Calculated properties

At the DFT-HSE06 level, Te5O4F22 [I4_1/a, tetragonal] shows a computed lowest direct bandgap of 5.38 eV.

According to DD-RSH-CAM with spin-orbit coupling, Y6WO12 [R-3, rhombohedral] has an offset of the lowest direct gap above the band gap calculated with DD-RSH-CAM of 0.07 eV.

At the DFT-r2SCAN level, MgHf3O [Cmcm, orthorhombic] shows an ω_log (r2SCAN) of 15.5 meV, a λ_L (clean limit, r2SCAN) of 73 nm, a coherence length ξ of the defect-free superconductor calculated with the r2SCAN functional of 1356 nm and a λ⟨ω²⟩ (r2SCAN) of 216 meV².

At the DFT-HSE06 level, Ba2OTe [P4/nmm, tetragonal] shows a computed E_g of 1.62 eV. As measured, it has an optical gap of 3.0 eV (approximate value).

At the DFT-r2SCAN level, the (11-20) surface of CaZn4Se5 [P3m1] shows a surface energy per unit area of 0.33 J/m^2.

At the DFT-r2SCAN level, Ca6MgAg2 [Immm, orthorhombic] shows a mass density of 2.69 g/cm³, an energy above the lowest-energy combination of other phases of 10 meV atom⁻¹, an atomization energy per atom of 2.39 eV/atom and a DOS(E_F) of 0.89 per eV per atom.

According to DFT-r2SCAN, Y3Se2S2 [C2/m, monoclinic] has a mean atomic volume of 26.1 Å³/atom.

According to DFT-r2SCAN, Sm2Pd2In [P4/mbm] has an e-ph-limited resistivity at 300 K, minimised over current direction of 38.31 micro-ohm cm.

At the DFT-r2SCAN level, CaIr2GaSi [I4mm] shows a formation energy per atom of -0.86 eV/atom.

According to a calculation of effective masses (r2SCAN on HSE06's structure, without spin-orbit coupling), corundum-type Mg4Ta2O9 has a separation ΔE between the top valence band and the next lower band at the hole band edge of 0.09 eV.

At the DFT-r2SCAN level, K3TbF6 [P21/c] shows a formation energy per atom of -3.58 eV/atom.

At the DFT-r2SCAN level, KGe2N3 [Cmc2_1, orthorhombic] shows an ε_∞ (r2SCAN) of 4.88.

According to DFT-HSE06, CaPbO3 (calcium metaplumbate) [Pnma, orthorhombic] has a computed lowest direct bandgap of 1.71 eV.

According to r2SCAN+rVV10, ZrSeS [P3m1, trigonal] has a bulk modulus B_0 of 36 GPa.

According to AMSET, without screening, in r2SCAN with spin-orbit coupling, Cu2BeSnSe4 [I-4, tetragonal] (temperature: 600, carriers: electrons, doping: 19) has a μ_e (AMSET, 600 K) of 249 cm²/Vs and a thermoelectric power from AMSET for 10¹⁹ electrons/cm³ at 600 K of -243 uV/K.

According to DFT-r2SCAN, CaTi5O11 [Pnma] has a shear modulus G of 74 GPa and an elastic modulus of 194 GPa.

According to DFT-r2SCAN, the (100) facet of Sc4CoZn3 [Im-3m, cubic] has a surface energy per unit area of 1.67 J/m^2.

According to DFT-r2SCAN, Ba2BiIrO6 [R-3, rhombohedral] (remark: the magnetic order is undecided) has a largest site-resolved magnetic moment of 0.88 μB, a net magnetization of 0.15 T, an abs(P(E_F)) of 100 % and an energetic preference for ferromagnetism over the lowest-lying alternative ordering of -3 meV per magnetic atom.

According to r2SCAN+rVV10, the (11-1) facet of V5S8 (pentavanadium octasulfide) [C2/m, monoclinic] has an ionization potential (IP) of 5.44 eV.

At the DFT-r2SCAN level, Cu2ZnSiSe4 [Pmn21] shows a r2SCAN-BTE phonon thermal conductivity at 300 K, maximised over all directions of 5.45 W/(m K).

At the DFT-r2SCAN level, the (001) surface of Sc4GaS3 [I4/mmm] shows a surface energy per unit area of 0.79 J/m^2.

According to DFT-HSE06, double perovskite Sr2CaTeO6 has a computed E_g of 5.39 eV. In the lab, it shows a band gap of 3.75 eV (monoclinic double perovskite, ceramic, UV-vis diffuse reflectance).

According to DFT-HSE06, Cd5Te4S [I-4, tetragonal] has a computed E_g of 1.58 eV.

At the r2SCAN+rVV10 level, Tm2MgSe4 spinel shows a formation energy per atom of -1.97 eV/atom.